{"compound": "ordered Mg₀.₅Zn₀.₅O", "space_group": "P4̄m2, #115", "system": "(001) biaxial strain, ε = +0.75%", "method": "r2SCAN meta-GGA", "strain energy Es [meV atom⁻¹]": 0.419, "half-trace of the in-plane stress tensor (compression negative) [GPa]": 0.742}
{"compound": "CoVO₄", "space_group": "Cmmm, #65", "system": "(010) biaxial strain, ε = -0.5%", "method": "DFT (PBEsol)", "lattice constant a [angstrom]": 6.130, "lattice constant b [angstrom]": 6.250, "unit-cell edge length c [angstrom]": 2.791, "crystal density [g/cm3]": 5.401, "average nearest-neighbor distance [angstrom]": 1.854, "shortest V nearest-neighbour distance [angstrom]": 1.866}
{"compound": "CsN2", "space_group": "I4/mmm", "method": "r2SCAN meta-GGA", "lowest zone-center optical phonon frequency (negative if imaginary) [cm^-1]": 156.0}
{"compound": "L12 Pd₃Au", "method": "DFT-LDA", "volume [Å³/atom]": 14.6}
{"compound": "TaWSe₄", "system": "freestanding sheet, in the unit cell of TaWS₄", "method": "r2SCAN meta-GGA", "vacuum work function [eV]": 5.46}
{"compound": "Ba₄P₂FCl", "space_group": "C2/m, #12", "system": "(010) biaxial strain, ε = -0.5%", "method": "PET-MAD-S 1.6 (machine-learned potential)", "strain energy Es [meV atom⁻¹]": 0.293, "half-trace of the in-plane stress tensor (compression negative) [GPa]": -0.284}
{"compound": "Pt₃Ni₃GeSi₂", "space_group": "I4̄m2, #119", "system": "(001) biaxial strain, ε = +0.75%", "method": "r2SCAN meta-GGA", "DOS within ~0.2 eV of EF [states/eV per atom]": 0.319}
{"compound": "zinc-blende gallium mononitride", "method": "DFT (PBEsol)", "electron band mass [m0]": 0.16, "measured": "electron mass 0.15 m_e (zincblende)"}
{"compound": "VW₃Ge₄Si₄", "space_group": "Imm2, #44", "method": "DFT (PBE)", "volume [Å³/atom]": 14.3}
{"compound": "HfSSe", "system": "sheet", "method": "DFT-LDA", "IP [eV]": 5.88}
{"compound": "ordered Ge₀.₅Si₀.₅P", "space_group": "P3m1, #156", "method": "PBE+D3(BJ)", "direction-averaged hole mass mh (harmonic mean) [m0]": 0.482}
{"compound": "HfNiGe", "space_group": "P4/nmm", "method": "DFT (PBEsol)", "DOS within ~0.2 eV of EF [states/eV per atom]": 0.454}
{"compound": "Al5P4As", "space_group": "I-4", "method": "r2SCAN meta-GGA", "lowest zone-center optical phonon frequency (negative if imaginary) [cm^-1]": 148.3}
{"compound": "MnFeCoNi", "space_group": "Pmm2", "system": "+1.6% uniaxial strain along [100], other dimensions held", "method": "MEAM (force field)", "strain energy Es [meV atom⁻¹]": 2.440, "σ_uniaxial (tensile > 0) [GPa]": 4.146}
{"compound": "lanthanum scandium oxide", "space_group": "P3m1, #156", "method": "SCAN", "direction-averaged hole mass mh (harmonic mean) [m0]": 1.950}
{"compound": "BaPbZr₂O₆", "space_group": "Amm2, #38", "system": "(100) biaxial strain, ε = -1%", "method": "DFT (PBEsol)", "calculated min. direct gap [eV]": 3.700}
{"compound": "Ag₅PS₄Cl₂", "space_group": "Amm2, #38", "system": "[001] axis strained uniaxially by +1%", "method": "DFT (PBEsol)", "volume [Å³/atom]": 20.6, "measured": "unstrained Ag5PS4Cl2 (Amm2): volume 21.53 Å³/atom (diffraction)"}
{"compound": "2H-carborundum", "system": "hexagonal wurtzite as starting point", "method": "r²SCAN+rVV10", "calculated bandgap energy [eV]": 2.62, "measured": "band gap 3.3 eV (2H, indirect)"}
{"compound": "NaInSe₂", "space_group": "R3̄m, #166", "system": "[11̄00] axis strained uniaxially by +1.2%", "method": "GLLB-SC", "calculated bandgap energy [eV]": 2.21}
{"compound": "Nb₂WRuO₈", "space_group": "Pmmm, #47", "method": "r2SCAN meta-GGA", "remark": "doubtful: it includes the strain energy of another functional's geometry", "formation enthalpy [eV atom⁻¹]": -2.14}
{"compound": "Co₂Ni₃Si₁₀", "space_group": "R3̄m, #166", "system": "[0001] axis strained uniaxially by +0.5%", "method": "DFT-LDA", "DOS within ~0.4 eV of EF [states/eV per atom]": 0.182}
{"compound": "zirconium(IV) silicate", "space_group": "I4₁/amd, #141", "system": "(001) biaxial strain, ε = +1.5%", "method": "rigid-ion Morse (force field)", "strain energy Es [meV atom⁻¹]": 8.162, "half-trace of the in-plane stress tensor (compression negative) [GPa]": 7.745}
{"compound": "PdPb₂Zn", "space_group": "Pmm2, #25", "method": "r2SCAN meta-GGA", "DOS within ~0.2 eV of EF [states/eV per atom]": 0.354}
{"compound": "ordered CdSe₀.₅Te₀.₅", "space_group": "P3m1, #156", "system": "[11̄00] axis strained uniaxially by -3%", "method": "AM05", "strain energy Es [meV atom⁻¹]": 3.680, "σ_uniaxial (tensile > 0) [GPa]": -1.204}
{"compound": "boron nitride", "space_group": "P6̄m2, #187", "system": "uniaxial ε_[112̄0] = +1%, ε⊥ = 0", "method": "DFT-LDA", "strain energy Es [meV atom⁻¹]": 2.455, "σ_uniaxial (tensile > 0) [GPa]": 9.271}
{"compound": "Ca₄Au₂PbBi", "space_group": "R3̄m, #166", "method": "PET-OMAD-S (machine-learned potential)", "elastic stiffness constant C44 [GPa]": 19.92}
{"compound": "Bi2RuFeO6", "space_group": "R3", "system": "+3.6% uniaxial strain along [0001]", "method": "DFT (PBE)", "calculated bandgap energy [eV]": 0.00}
{"compound": "MoSiC2", "space_group": "P3m1", "system": "at 8 GPa", "method": "DFT (PBEsol)", "lattice constant a [angstrom]": 3.058, "unit-cell edge length c [angstrom]": 10.90, "crystal density [g/cm3]": 5.569, "average nearest-neighbor distance [angstrom]": 1.905, "shortest C nearest-neighbour distance [angstrom]": 1.859, "distance from C to its farthest first-shell neighbor [angstrom]": 2.077}
{"compound": "MgZn₂O₃", "space_group": "Cm, #8", "system": "ordered Cm structure with 39% unlike-atom pairs", "method": "DFT (PBEsol)", "remark": "doubtful: it includes the strain energy of another functional's geometry", "formation enthalpy [eV atom⁻¹]": -1.84}
{"compound": "platinum ditelluride", "space_group": "P3̄m1, #164", "method": "PBE+D3(BJ)", "DOS within ~0.2 eV of EF [states/eV per atom]": 0.421, "direction-averaged Drude plasma frequency [eV]": 4.995, "bare in-plane plasma frequency ωp,ab [eV]": 5.210, "Drude ħω_p (c-axis component) [eV]": 4.534, "ρ × λ (directional average) [10⁻¹⁶ Ω m²]": 15.38, "ρλ perpendicular to the c-axis [10⁻¹⁶ Ω m²]": 14.67, "measured": "plasma energy 3.43 eV (in the basal plane, 10 K, Drude-Lorentz fit to infrared conductivity)"}
{"compound": "GeBiSbTe₄", "system": "freestanding sheet, uniaxial Δa/a0 = +0.75%, with a the shortest lattice vector", "method": "DFT (PBE)", "IP [eV]": 5.09}
{"compound": "Zr2MoRu3Si3", "space_group": "Amm2", "system": "+1.5% biaxial strain in the (001) plane, other dimensions held", "method": "PET-OMAD-S (machine-learned potential)", "strain energy Es [meV atom⁻¹]": 9.189, "half-trace of the in-plane stress tensor (compression negative) [GPa]": 6.430}